First-principles data

DFT (LDA) gives Sr₅BaKRb (space group Amm2, #38) a V/N of 49.7 Å³/atom.

DFT-PBEsol predicts that YLuB₈ (space group Pmc2₁, #26) has a V/N of 9.8 Å³/atom.

DFT (LDA) gives ordered PbSe₀.₅Te₀.₅ (space group P4/mmm, #123) a V/N of 29.9 Å³/atom.

PBE+D3(BJ) gives Nb₂NiS₅ (space group Cmcm, #63) a V/N of 18.7 Å³/atom.

DFT-PBEsol predicts that GeSn₂N₄ (space group Pm, #6) has a V/N of 14.8 Å³/atom.

DFT-PBE predicts that ordered Sc₀.₅Al₀.₅N (space group C2/m, #12) has a V/N of 10.1 Å³/atom.

PET-MAD-S 1.6+D3(BJ) (machine-learned potential) gives In2Al2BAs5 (space group Cm) a V/N of 22.4 Å³/atom.

MACE-MPA-0 (machine-learned potential) gives NbC (space group P6₃/mmc, #194) a V/N of 11.3 Å³/atom. Experiment gives NbC (Fm-3m) a volume of 11.16 Å³/atom (diffraction).

DFT-PBE predicts that GaBiCdS₄ (space group C2, #5) has a V/N of 27.1 Å³/atom.

DFT-PBE predicts that Ni3S2 (space group R32) has a V/N of 13.5 Å³/atom. In experiments on it, the volume is 13.50 Å³/atom (diffraction).

CHGNet 0.3.0 (machine-learned potential) gives Si4C3Ge (space group Cm) a V/N of 12.6 Å³/atom.

PBE+D2 predicts that NbLi₃S₄ (space group P-43m, #215) has a V/N of 26.8 Å³/atom.